At the r2SCAN level, Pt9Al2Sn [P-3m1] shows an atomic volume of 15.2 Å^3/atom.
At the r2SCAN level, Au2CrO2 [P-3m1] shows an atomic volume of 13.1 Å^3/atom.
According to LDA, rutile HfO2 has an atomic volume of 11.9 Å^3/atom. Experimentally, HfO2 (P21/c) has a volume of 11.53 Å³/atom (diffraction).
At the PBEsol level, AgZnSn [F-43m] shows an atomic volume of 20.9 Å^3/atom.
At the r2SCAN+D3(BJ) level, NbW [Cmmm] shows an atomic volume of 16.5 Å^3/atom.
According to LDA, BiP3S2Te4 [R3m] has an atomic volume of 23.6 Å^3/atom.
At the rVV10 level, SnGeBi2Te5 [R3m] (+2.4% uniaxial strain along [1-100]) shows an atomic volume of 35.0 Å^3/atom.
According to r2SCAN+rVV10+SOC, AgCu2Al2 [Cm] has an atomic volume of 13.7 Å^3/atom.
According to r2SCAN0, AuGaTe2 [I-42d] (+3.6% uniaxial strain along [110]) has an atomic volume of 29.8 Å^3/atom.
According to WC, Pb2Sn2SSe3 [Pmm2] ([010] axis strained uniaxially by -0.75%) has an atomic volume of 27.1 Å^3/atom.
According to MACE-MPA-0 (machine-learned potential), SrCaGaSbO6 [I-4] has an atomic volume of 12.4 Å^3/atom.
At the r2SCAN level, Sr2TiO3F2 [P4/nmm] shows an atomic volume of 14.0 Å^3/atom.
At the HSE06 level, Ti2NbIn [Cmmm] shows an atomic volume of 18.3 Å^3/atom.
According to AM05, RbAgC2 [P4/mmm] has an atomic volume of 27.2 Å^3/atom.
According to PBEsol, Ta2W3C2N3 [P3m1] has an atomic volume of 10.4 Å^3/atom.
At the AM05 level, In2AsSb [P4/nmm] shows an atomic volume of 25.8 Å^3/atom.
At the HSE06 level, BaMg2CdGa [I4mm] shows an atomic volume of 28.0 Å^3/atom.
According to rVV10+U, Ti4ZnInP2 [P-6m2] has an atomic volume of 18.2 Å^3/atom.
At the vdW-DF2 level, SrSn2 [P-3m1] shows an atomic volume of 37.0 Å^3/atom.
According to MACE-MPA-0 (machine-learned potential), Li2ZnSnSeTe3 [Cm] has an atomic volume of 30.0 Å^3/atom.
According to r2SCAN, Ti2Se [P6_3/mmc] has an atomic volume of 17.5 Å^3/atom. In the lab, Ti2Se (Pnnm) shows a volume of 16.46 Å³/atom (diffraction).
According to MACE-MPA-0 (machine-learned potential), PdNiAgIn2 [P3m1] (at a pressure of 8 GPa) has an atomic volume of 17.4 Å^3/atom.
According to PBEsol, PdSiGe [Pmn2_1] has an atomic volume of 16.4 Å^3/atom.
At the PET-OMat-S (machine-learned potential) level, AgHfSb [P4/nmm] (remark: doubtful: it relaxed to a cell whose proportions differ from the given one's by over 8%) shows an atomic volume of 22.8 Å^3/atom.
According to PBEsol, In2Al2PSb3 [R3m] (biaxial ε∥ = -2%, (0001) plane) has an atomic volume of 28.6 Å^3/atom.
According to r2SCAN, TiCoGe [P-62m] has an atomic volume of 13.5 Å^3/atom.
According to PET-OMat-S (machine-learned potential), Mg2Zr2Li [I4/mmm] (remark: doubtful: it relaxed to a cell whose proportions differ from the given one's by over 8%) has an atomic volume of 21.0 Å^3/atom.
At the PET-OMat-S (machine-learned potential) level, Bi2WO6 [Aea2] (at a pressure of 6 GPa) shows an atomic volume of 13.4 Å^3/atom. When Bi2WO6 (Pca21) at ambient pressure is measured, the volume is 13.55 Å³/atom (diffraction).
At the r2SCAN level, NbZrC [P3m1] shows an atomic volume of 15.5 Å^3/atom.
At the PET-OMat-S (machine-learned potential) level, MgZnO2 [P-3m1] ([0001] axis strained uniaxially by +0.5%) shows an atomic volume of 10.0 Å^3/atom.
At the PBEsol level, Mg4SSe3 [Pm-3m] (at a pressure of 9 GPa) shows an atomic volume of 17.6 Å^3/atom.
At the PBEsol level, CsPbBiCl6 [P312] shows an atomic volume of 38.2 Å^3/atom.